| Formula | Symmetry | System | observed | Method | Remark | Computed band gap [eV] |
|---|---|---|---|---|---|---|
| NbCuAl | P4/nmm | - | - | r2SCAN-L | - | 0.00 |
| Ga4AlP2As3 | R3m | under biaxial strain of +3% in the (0001) plane | - | HSE | - | 1.38 |
| CaCrO4 | I41/amd | - | - | revTPSS | - | 2.33 |
| Sc2GaN3 | C2/m | - | - | DD-r2SCANH | - | 1.72 |
| LaAuCu2 | R3m | - | - | HSE | - | 0.00 |
| CuGaSn2O6 | R3 | - | - | BEEF-vdW | - | 0.00 |
| CoFeSb | P4/nmm | - | - | optB86b-vdW | - | 0.00 |
| Na6Al2As3P | Cm | - | - | vdW-DF-C09 | - | 1.16 |
| GaAl5P5Sb | P3m1 | - | - | SCAN | - | 0.18 |
| 9R-barium ruthenate | R-3m | ε_[0001] = -1.6%, uniaxial | - | HSE | - | 0.00 |
| HOF | P212121 | at 3 GPa | - | HSE06+D3 | - | 6.44 |
| Li2HgBr4 | P-42m | - | - | DSH | - | 4.82 |
| TiSiC2 | P6_3mc | - | - | HSE | - | 1.69 |
| TaRu2In | Fm-3m | - | - | HSE12s | doubtful | 0.45 |
| Cu2HgSiSeTe3 | Cm | - | - | HLE17 | - | 0.46 |
| AgCuMgSnTe4 | I-4 | ε_[001] = -1%, uniaxial | - | HSE | - | 0.92 |
| Hf2ZrCN | R3m | - | - | HSE | - | 0.00 |
| YGaAl2N4 | P-42m | - | - | HSE | - | 3.08 |
| CaSbO2Cl | P2_1/m | under biaxial strain of -2% in the (001) plane | - | evGW@r2SCAN | - | 5.54 |
| CaPd2Ge2 | I4/mmm | - | band gap 0 eV (a metal, no gap) | LDA | - | 0.00 |
| Sn2PtS4Se2 | P3m1 | - | - | HSE06+D3(BJ) | - | 1.07 |
| CdGa3 | P4/mmm | fixed MgGa3 cell | - | HSE | - | 0.00 |
| HfZrSi | P4/nmm | fixed HfTiSi cell | - | r²SCAN | - | 0.00 |
| TlSbF6 | C2/m | +1% biaxial strain in the (001) plane, other dimensions held | - | sX-LDA | - | 4.90 |